Simulation summary

Crystal  Symmetry  Case  Functional  Result  observed
C5FeO5  No. 15  3 GPa  r2SCAN+D3(BJ)  lattice constant a 10.97 Å; length of lattice vector b 6.324 Å; unit-cell parameter c 8.604 Å; density 2.304 g/cm^3; mean distance to the closest neighbouring atom 1.198 Å; maximum first-shell bond length around oxygen 1.144 Å  C5FeO5 (C2/c): a = 11.71, b = 6.8, c = 9.28 Å (X-ray diffraction, on the paper's own axes)
TaHf2C2  No. 166  -  r²SCAN  density 13.27 g/cm^3; mean distance to the closest neighbouring atom 2.244 Å; lattice constant a 3.231 Å; unit-cell parameter c 23.33 Å; mean bond length between the Hf site and its 3 nearest neighbours 2.238 Å  -